Computed values

compound & symmetry & system & theory & remark & result & measured \\
\hline
Mo3VN4 & P-3m1 & - & RPBE & - & N(E) within ~0.4 eV of EF 0.421 states/eV per atom & - \\
zinc-blende boron phosphide & F-43m & (110) slab, 8.0 Å slab & DFT-PBE & - & E_vac − E_CBM 5.12 eV & - \\
AgSe & F-43m & - & PET-MAD-S 1.6 (machine-learned potential) & - & formation energy 0.08 eV atom⁻¹ & - \\
B20 nickel monosilicide & P2_13 & - & WC & - & N(E) within ~0.2 eV of EF 0.338 states/eV per atom & - \\
calcium ruthenium trioxide & Pnma & (100) slab, 5.5 Å slab & DFT-r2SCAN & - & nearest-neighbor distance averaged over all atoms 1.970 Å; geometric slab thickness excluding atomic radii 4.840 Å; shortest interatomic distance d_min 1.821 Å & - \\
Al2Ga2GeO8 & C2/m & substitutional N impurity at the O site (next to 2 Al), 1 in every 16 substituted & DFT-PBE & - & total magnetic moment per cell 0.999 μ_B; highest spin magnetic moment among all atomic sites 0.553 μ_B & - \\
Ni2CoMn & Pmmm & (110) slab, 8.3 Å slab & PW91 & doubtful: it includes the strain energy of another functional's geometry & surface energy γ 2.24 J m-2 & - \\
AgBaAs & P6_3/mmc & (11-20) slab, 4.6 Å slab & DFT-PBEsol & - & E_vac − E_CBM 2.65 eV & - \\
ordered Sn0.5Ge0.5Sb2S1.5Te2.5 & Pm & - & r2SCAN+rVV10 & doubtful: it includes the strain energy of another functional's geometry & ΔH_mix relative to Ge2Sb4S3Te5 (Pm) and Sn2Sb4S3Te5 (Pm) 8.324 meV atom⁻¹ & - \\
RuMo & P-6m2 & (11-20) slab, 6.8 Å slab & DFT-PBE & - & workfunction 4.23 eV & - \\
wurtzite beryllium oxide & P6_3mc & (10-10) slab, 7.0 Å slab & DFT-PBE & doubtful: it includes the strain energy of another functional's geometry & surface energy γ 1.31 J m-2 & - \\
2H-CuScO2 & P63/mmc & - & DFT-PBE & - & a 3.249 Å; cell length c 11.46 Å; mass density 4.452 g/cm³; nearest-neighbor distance averaged over all atoms 1.917 Å; shortest interatomic distance d_min 1.845 Å & a = 3.216, c = 11.408 Å (50 K, diffraction) \\
Hf2N2O & I4/mmm & (101) slab, 11.2 Å slab & WC & - & E_vac − E_VBM 5.12 eV & - \\
Hf2ZrCN2 & P-3m1 & (10-10) surface, 8.4 Å film & DFT-PBEsol & - & N(E) within ~0.2 eV of EF 0.315 states/eV per atom & - \\
thallium lead iodide & Cmcm & - & DFT-r2SCAN & - & a 4.662 Å; cell parameter along the b axis 15.23 Å; cell length c 11.90 Å & a = 4.625, b = 14.885, c = 11.857 Å (diffraction, on the paper's own axes) \\
ordered CdS0.125Se0.5Te0.375 & P3m1 & substitutional Au impurity at the Cd site (site 7 of 8), x_Au = 4.17% & PBE+D3(BJ) & doubtful & total magnetic moment per cell 0.483 μ_B; highest spin magnetic moment among all atomic sites 0.094 μ_B & - \\
TiSc2SiO7 & Cm & - & DFT-PBEsol & doubtful: it includes the strain energy of another functional's geometry & formation energy -3.34 eV atom⁻¹ & - \\
TaTiSi4 & F222 & - & rSCAN & - & N(E) within ~0.4 eV of EF 0.268 states/eV per atom & - \\
orthorhombic ruthenium diboride & - & (100) slab, 7.1 Å slab & DFT-r2SCAN & - & N(E) within ~0.2 eV of EF 0.289 states/eV per atom & - \\
Sn8Ge4PbSi3 & P3m1 & - & DFT (LDA) & - & N(E) within ~0.4 eV of EF 0.226 states/eV per atom & - \\
ordered In0.5Ga0.5S & R3m & - & r2SCAN+D3(BJ) & - & hole effective mass mh* harmonically averaged over directions 0.403 m0 & - \\
copper & - & (111) slab, 16.4 Å slab & PW91 & doubtful: it includes the strain energy of another functional's geometry & surface energy γ 1.26 J m-2 & Cu (Fm-3m): mean surface energy = 1.72 J/m² (solid at melting point) \\
sperrylite (platinum diarsenide) & - & substitutional Pd impurity at the Pt site, 1 in every 8 substituted & WC & doubtful: it includes the strain energy of another functional's geometry & substitution energy 0.58 eV & - \\
MnFePtGa & F-43m & (110) surface, 4.2 Å film & DFT-PBE & - & nearest-neighbor distance averaged over all atoms 2.590 Å; geometric slab thickness excluding atomic radii 2.731 Å; shortest interatomic distance d_min 2.571 Å & - \\
Sn2GeSe6 & C2/m & sheet, 2 layers & revTPSS & - & computed energy gap 0.32 eV & - \\
marcasite sodium superoxide & - & (010) slab, 5.6 Å slab & DFT-PBEsol & - & nearest-neighbor distance averaged over all atoms 1.672 Å; geometric slab thickness excluding atomic radii 3.767 Å; shortest interatomic distance d_min 1.338 Å & - \\
ordered In0.75Ga0.25Bi & I-42m & (001) slab, 9.8 Å slab & optB88-vdW & doubtful & workfunction 4.39 eV & - \\
Heusler SnCo2Ti & - & substitutional Ni impurity at the Co site, x_Ni = 25% & PW91 & - & N(E) within ~0.4 eV of EF 0.694 states/eV per atom; total magnetic moment per cell 2.753 μ_B; highest spin magnetic moment among all atomic sites 1.104 μ_B & - \\
Al5V2 & P4/mbm & (100) slab, 13.4 Å slab & DFT-PBEsol & - & surface energy γ 2.13 J m-2 & - \\
Ti2PbSrO6 & I-42m & - & MACE-MPA-0+D3(BJ) (machine-learned potential) & - & volume per atom 12.2 Å3/atom & - \\
FeB-type NiY & - & (010) slab, 8.2 Å slab & DFT-PBE & - & N(E) within ~0.2 eV of EF 0.767 states/eV per atom & - \\
W2MoGe3Si3 & Cm & (010) surface, 9.3 Å film & DFT-PBEsol & - & workfunction 4.37 eV & - \\